Computed values

We ran GGA-PBE on MgZnTi$_{2}$O$_{6}$ in R3 and found that its mean atomic volume is 11 Å³/atom.
We ran GGA-PBE on rock salt ZrN in Fm$\bar{3}$m and found that its mean atomic volume is 12 Å³/atom. Experiment gives it a volume of 11.99 Å³/atom (diffraction).
When Sr$_{2}$ZrTiO$_{6}$ in Fm$\bar{3}$m is calculated with WC, the mean atomic volume is 13 Å³/atom.
We ran LDA on TiS2 in P63/mmc and found that its mean atomic volume is 18 Å³/atom. As measured, TiS2 (C2/m) has a volume of 39.12 Å³/atom (diffraction).
When C40 NbSi$_{2}$ is calculated with r²SCAN, the mean atomic volume is 15 Å³/atom. In the lab, it shows a volume of 14.60 Å³/atom (diffraction).
When TiVSi4 in Amm2 is calculated with MACE-MPA-0 (machine-learned potential), the mean atomic volume is 13 Å³/atom.
We ran GGA-PBE on GeSn3Si2N8 in Pm and found that its mean atomic volume is 14 Å³/atom.
When K$_{4}$SnSiO$_{6}$ in P2$_{1}$/m is calculated with LDA, the mean atomic volume is 15 Å³/atom.
We ran PBE+D3(BJ) on CdCl$_{2}$ in P$\bar{4}$m2 and found that its mean atomic volume is 29 Å³/atom. When CdCl2 (R-3m) is measured, the volume is 24.94 Å³/atom (diffraction).
We ran SevenNet-l3i5 (machine-learned potential) on KAg3Se2 in C2/m and found that its mean atomic volume is 25 Å³/atom. In experiments on KAg3Se2 (C2/m), the volume is 23.98 Å³/atom (diffraction).
When K$_{2}$SbNbO$_{6}$ in Fm$\bar{3}$m is calculated with GGA-PBE, the mean atomic volume is 13 Å³/atom.
When HfSnS$_{2}$Se$_{2}$ in Pm is calculated with PET-OMat-S+D3(BJ) (machine-learned potential), the mean atomic volume is 24 Å³/atom.